| crystal | symmetry | system | expt. | functional | remark | result |
|---|---|---|---|---|---|---|
| ZrSnSe4 | - | sheet, +3% biaxial strain in its plane | - | hybrid DFT (HSE06) | - | ionization potential (IP) 6.56 eV |
| WMoO4 | P-6m2 | -1% uniaxial strain along [1-100] | - | PBE+D3(BJ) | - | elastic strain energy 1.668 meV/atom; uniaxial stress σ (positive in tension) -4.557 GPa |
| α-CsSnI3 | - | - | - | DFT-PBE | - | Hill-averaged shear modulus G_H 7.23 GPa; Young's modulus (Voigt–Reuss–Hill average) 18.74 GPa; C11 36.02 GPa; C12 5.05 GPa; C44 4.09 GPa |
| ScZn2Se3F | P-6m2 | at a pressure of 8 GPa | - | GW (G₀W₀@PBE) | - | theoretical smallest direct gap 2.492 eV |
| ZrPtS2Se2 | - | freestanding sheet, +3% in-plane uniaxial strain perpendicular to the shortest lattice vector | - | DFT-PBE | - | electron band mass 0.43 m0 |
| Ge3Si | Cm | +4.5% shear strain between [001] and [010] | - | DFT-PBE | - | elastic strain energy 8.765 meV/atom; σ_shear 2.695 GPa |
| TiReS3Se | P3m1 | -3% (0001) biaxial strain | - | PBE+D3(BJ) | doubtful | average DOS within approximately ±0.4 eV of the Fermi level 0.622 states/eV per atom; spin polarisation near the Fermi level 4.72 % |
| Bi5Sb3 | R3m | - | - | r²SCAN+D4 | - | C44 18.32 GPa; Poisson's ratio (Voigt–Reuss–Hill average) 0.271; longitudinal sound velocity v_l (polycrystalline) 2.656 km s⁻¹; transverse wave speed c_T in a polycrystalline solid 1.489 km s⁻¹; Debye temperature (elastic) 152.0 K |
| BaAlGeH | P3m1 | uniaxial [0001] strain of -2.25%, laterally clamped | - | DFT-PBEsol | - | theoretical energy band gap 0.64 eV |
| Pt3TeSe5 | P3m1 | +2.4% (0001) biaxial strain | - | r²SCAN+D3(BJ) | - | V/N 21.4 A^3/atom |
| T′-La2CuO4 | I4/mmm | +1.5% [100]/[001] shear strain | - | optB88-vdW | doubtful | average DOS within approximately ±0.2 eV of the Fermi level 0.166 states/eV per atom |
| fluorite-type CrH2 | - | - | - | DFT-PBE | not the ground state | magnetization M 0.30 μB/atom |
| KAgI2 | P-3m1 | - | - | PET-MAD-S 1.6 (machine-learned potential) | - | V/N 35.2 A^3/atom |
| YGa5N6 | Cm | - | - | DFT (r2SCAN) | doubtful: it includes the strain energy of another functional's geometry | E_form -0.70 eV per atom |
| GeTaCSn | P3m1 | at a pressure of 4 GPa | - | DFT-PBE | - | theoretical energy band gap 0.00 eV |
| beta-cristobalite SiO2 | I-42d | +1% (001) biaxial strain, out-of-plane dimension fixed | - | DFT-PBE | - | elastic strain energy 0.124 meV/atom; avg. in-plane stress (+ = tension) 0.489 GPa |
| H4PF | P63mc | - | - | DFT-PBEsol | - | ρ_calc 0.676 g/cc; avg. NN distance r_NN 1.280 Å; a 5.745 Å; c 9.287 Å; average P-site bond length (4 nearest neighbors) 1.575 Å |
| ordered W0.25Mo0.75N | P3m1 | ordered, space group P3m1, 6% unlike pairs | - | MACE-MPA-0 (machine-learned potential) | - | V/N 9.9 A^3/atom |
| rutile SnO2 | P42/mnm | ε_[001] = +1.6%, uniaxial | unstrained SnO2 (P42/mnm): volume 11.92 Å³/atom (diffraction) | MACE-MPA-0 (machine-learned potential) | - | V/N 12.6 A^3/atom |
| TaNb2P3 | Amm2 | - | - | DFT-PBE | - | average DOS within approximately ±0.2 eV of the Fermi level 0.196 states/eV per atom |
| CdBe5Se6 | P3m1 | - | - | DFT-PBEsol | - | E_form -0.69 eV per atom |
| Fe2PtNi | I4/mmm | - | - | DFT-PBEsol | - | E_form -0.14 eV per atom |
| Hf3Zr3Al6C10 | P3m1 | +3% (11-20) biaxial strain | - | PET-OMAD-S (machine-learned potential) | - | V/N 12.4 A^3/atom |
| AgIn | P3m1 | - | - | DFT (r2SCAN) | doubtful | average DOS within approximately ±0.2 eV of the Fermi level 0.322 states/eV per atom; average Fermi velocity 10.70 10⁵ m/s |